Computed values

Task: estimate the HSE06 hybrid DFT result for HfLi$_2$Se$_5$Sr$_2$ [#12] (under biaxial strain of -0.5% in the (001) plane).
Answer: calculated direct band gap 1.870 eV, energy relative to the unstrained structure 0.364 meV atom⁻¹ and avg. in-plane stress (+ = tension) -0.477 GPa

Task: estimate the MACE-MPA-0 (machine-learned potential) result for Ta$_2$TiW$_3$ [#10] (remark: without LO-TO splitting).
Answer: ω$_{max}$(Γ) 248 1/cm

Q: What does DFT-LDA give for In5NP4 [R3m] (remark: doubtful: it includes the strain energy of another functional's geometry)?
A: The formation energy from the elements is -0.10 eV/atom.

Q: What does r2SCAN meta-GGA give for AsBaP [#11] (remark: doubtful: it relaxed to a cell whose proportions differ from the given one's by over 8%)?
A: The mean atomic volume is 27.8 Å³/atom.

Task: estimate the SevenNet-0 (machine-learned potential) result for L12 TiIr3 [Pm-3m] (+2% biaxial strain in the (001) plane).
Answer: minimum optical phonon frequency ω$_{min}$ at the Γ point (imaginary modes negative) 68.05 1/cm

Q: What does DFT-LDA give for CaS$_3$Sn$_2$ [#164] (using the CaSn$_2$Se$_3$ cell parameters)?
A: The calculated direct band gap is 0.498 eV.

Task: estimate the DFT (PBEsol) result for Al$_2$Ru$_3$W [#123].
Answer: minimum optical phonon frequency ω$_{min}$ at the Γ point (imaginary modes negative) 108.7 1/cm

Task: estimate the PET-OMat-S (machine-learned potential) result for Hf$_6$NiSb$_2$ [#189] (using the Hf$_6$NiGa$_2$ cell parameters) (remark: without LO-TO splitting).
Answer: ω$_{max}$(Γ) 224 1/cm

Q: What does DFT (PBEsol) give for F$_5$GaNa$_2$ [#123]?
A: The CBM effective mass is 0.58 m_e.

Task: estimate the HSE12s result for BaMgAg2V2O8 [P-3] (+0.75% uniaxial strain along [1-100]).
Answer: calculated E$_{gap}$ 4.70 eV

Q: What does r2SCAN+D3(BJ) give for HfPtS$_4$ [#164]?
A: The density is 6.756 g/cm3, the nearest-neighbor distance averaged over all atoms is 2.462 Å, the lattice parameter along the a axis is 3.580 Å, the c is 11.11 Å and the avg. NN distance at the Pt site (6 neighbors) is 2.395 Å.

Task: estimate the DFT (PBEsol) result for H$_6$IrKPb [#216] (remark: without LO-TO splitting).
Answer: ω$_{max}$(Γ) 1985 1/cm

Q: What does vdW-DF3-opt1 give for Xe [#194] (under 1.5 GPa pressure)?
A: The mean atomic volume is 46.1 Å³/atom.

Task: estimate the r2SCAN meta-GGA result for Cu$_2$Mg$_3$Rh [#123].
Answer: ab-plane electron-phonon resistivity at 300 K 7.010 μΩ-cm, c-axis ρ$_e$-ph at 300 K 6.272 μΩ-cm, EPC constant λ 0.244 and electron mean free path at 300 K 16.96 nm

Q: What does MACE-MPA-0 (machine-learned potential) give for Si$_2$Y [#191] (remark: without LO-TO splitting)?
A: The ω$_{max}$(Γ) is 363 1/cm.

Task: estimate the r2SCAN meta-GGA result for CuInSTe [#24] (remark: without LO-TO splitting).
Answer: ω$_{max}$(Γ) 274 1/cm

Task: estimate the PBEsol+DMFT result for CrCo3 [Pm-3m].
Answer: calculated E$_{gap}$ 0.00 eV

Q: What does DFT-LDA give for C$_3$NbTaTi [#99]?
A: The mean atomic volume is 10.5 Å³/atom.

Task: estimate the r2SCAN meta-GGA result for Al$_2$Mn$_5$ [#12] (under 6 GPa pressure).
Answer: lattice parameter along the a axis 8.912 Å, b-axis lattice constant 2.787 Å, c 6.219 Å, density 7.151 g/cm3, nearest-neighbor distance averaged over all atoms 2.360 Å and avg. NN distance at the Mn site (12 neighbors) 2.525 Å

Task: estimate the HSE06 hybrid DFT result for B$_4$NbTa$_2$ [#71].
Answer: calculated E$_{gap}$ 0.00 eV

Task: estimate the DFT (PBEsol) result for zinc-blende BP [#216] (under biaxial strain of -3% in the (110) plane) (remark: without LO-TO splitting).
Answer: ω$_{max}$(Γ) 872 1/cm
In the lab, unstrained BP (zinc blende, F-43m) shows a highest zone-centre phonon of 794 cm⁻¹ (300 K, Raman scattering).

Task: estimate the HSE06 hybrid DFT result for LaMnSi$_3$ [#107].
Answer: mean atomic volume 17.3 Å³/atom

Task: estimate the DFT (PBEsol) result for AlCaF$_6$ [#225] (+1.5% axial strain in the [111] direction).
Answer: minimum optical phonon frequency ω$_{min}$ at the Γ point (imaginary modes negative) 46.65 1/cm

Q: What does MACE-MPA-0 (machine-learned potential) give for AlGaRh$_4$Sn$_2$ [#47]?
A: The B$_0$ is 159 GPa.

Q: What does HSE06 hybrid DFT give for FeMn [#221]?
A: The calculated E$_{gap}$ is 0.00 eV.

Task: estimate the r2SCAN meta-GGA result for Ca2MgBiAs [Cmc21].
Answer: B$_0$ 41 GPa

Q: What does DFT-LDA give for Ca2MgSe3 [Immm] (remark: doubtful: it includes the strain energy of another functional's geometry)?
A: The formation energy from the elements is -1.80 eV/atom.

Q: What does r2SCAN meta-GGA give for F$_6$FeFr [#166]?
A: The calculated E$_{gap}$ is 2.35 eV.

Q: What does WC give for AgMo [#38]?
A: The electronic density of states near the Fermi level (within about 0.2 eV) is 0.668 states/eV per atom.

Q: What does SevenNet-0 (machine-learned potential) give for BaBiO$_6$PbTa [#8]?
A: The mean atomic volume is 16.5 Å³/atom.

Q: What does SevenNet-0+D3(BJ) (machine-learned potential) give for NaAuO2 [C2/m]?
A: The formation energy from the elements is -0.83 eV/atom.

Q: What does PET-OMat-S (machine-learned potential) give for BeCu2SnTe4 [I-42m]?
A: The mean atomic volume is 27.5 Å³/atom.